First-principles data

Co₇Ni [Pmm2]
functional: PET-OMat-S (machine-learned potential)
formation energy: -0.01 eV per atom

MgGd₆Si₂S₁₄ [P3]
functional: PBE+U
formation energy: -1.96 eV per atom

TaSbS₅ [I4mm]
functional: SevenNet-0 (machine-learned potential)
remark: doubtful: it relaxed to a cell whose proportions differ from the given one's by over 8%
formation energy: -0.26 eV per atom

Al₂TaBiO₈ [P2]
functional: DFT (PBEsol)
formation energy: -2.41 eV per atom

Ga₄Se₃S [P3m1]
functional: PET-OMat-S+D3(BJ) (machine-learned potential)
formation energy: -0.59 eV per atom

RhNiCuAl₃ [Cmcm]
functional: DFT (PBEsol)
formation energy: -0.48 eV per atom

Mn₄SeTe₃ [P4mm]
functional: rev-vdW-DF2
formation energy: -0.20 eV per atom

CuAlTe2 [R3m]
functional: RPBE
remark: doubtful: it includes the strain energy of another functional's geometry
formation energy: -0.27 eV per atom

Ta₈C₃N₅ [Pmmm], Pmmm order with 58% unlike pairs
functional: DFT (PBE)
formation energy: -0.81 eV per atom

Na₄CrPtF₁₂ [R3̄m]
functional: DFT (PBE)
formation energy: -2.30 eV per atom

Au₃Ga₃Sb₂ [Pmm2]
functional: PW91
remark: doubtful: it includes the strain energy of another functional's geometry
formation energy: -0.06 eV per atom

Ta₃VO₁₀ [P4̄]
functional: DFT (PBEsol)
formation energy: -2.73 eV per atom

GeS₂ [P4₂/mnm]
functional: PET-OMAD-S (machine-learned potential)
formation energy: -0.09 eV per atom
observed: GeS2 (P21/c): formation enthalpy -125 kJ/mol (at 298 K, by fluorine bomb calorimetry)

MgCu₂O₃ [Cmc2₁]
functional: DFT (PBEsol)
formation energy: -1.16 eV per atom

BeBi₂TiO₆ [P4mm]
functional: PBE+D3(BJ)
formation energy: -2.02 eV per atom

Ir4CdAlB4 [C2/m]
functional: DFT (PBEsol)
formation energy: -0.29 eV per atom

Mg2SSe [P-4m2]
functional: DFT (LDA)
formation energy: -1.30 eV per atom

NbReSTe₃ [P3m1]
functional: PET-OMAD-S (machine-learned potential)
remark: doubtful: it includes the strain energy of another functional's geometry
formation energy: -0.19 eV per atom

TiSiC₂ [P6₃mc]
functional: DFT (r2SCAN)
remark: doubtful: it includes the strain energy of another functional's geometry
formation energy: -0.23 eV per atom

AlInGa₂O₆ [R3]
functional: DFT (PBE)
formation energy: -2.02 eV per atom

KBeSb [P6₃mc]
functional: DFT (PBEsol)
formation energy: -0.11 eV per atom

B-type Sc₂O₃
functional: DFT (PBEsol)
formation energy: -3.59 eV per atom
observed: Sc2O3 (cubic, Ia-3): formation enthalpy -1908.3 kJ/mol (298 K)

MgZn4Se3Te2 [R3m]
functional: PBE+D4
remark: doubtful: it includes the strain energy of another functional's geometry
formation energy: -0.65 eV per atom

Sn₃C₅ [P4̄3m]
functional: DFT (PBEsol)
formation energy: 1.13 eV per atom